Simulation summary

[r2SCAN+rVV10] ScInAlN3 (P3m1, No. 156): volume per atom = 10.8 Å^3/atom
[OFR2] Ta3NbTi2C6 (P3m1): volume per atom = 10.8 Å^3/atom
[PET-OMAD-S (machine-learned potential)] kesterite-type Li2CuPS4: volume per atom = 18.2 Å^3/atom
[optB88-vdW] HfMoN2 (P312, No. 149): volume per atom = 11.0 Å^3/atom
[rigid-ion Morse (force field)] ringwoodite (magnesium orthosilicate): volume per atom = 9.7 Å^3/atom; vs expt.: volume = 9.36 Å³/atom (diffraction)
[DFT-LDA] SbP (P-3m1) (remark: doubtful: it relaxed to a cell whose proportions differ from the given one's by over 8%): volume per atom = 24.6 Å^3/atom
[r2SCANh] Fr2CsBiH2F4 (I4/mmm, No. 139): volume per atom = 25.8 Å^3/atom
[r2SCAN+D3(BJ)+SOC] Cs2RbWF6 (Fm-3m, No. 225): volume per atom = 20.5 Å^3/atom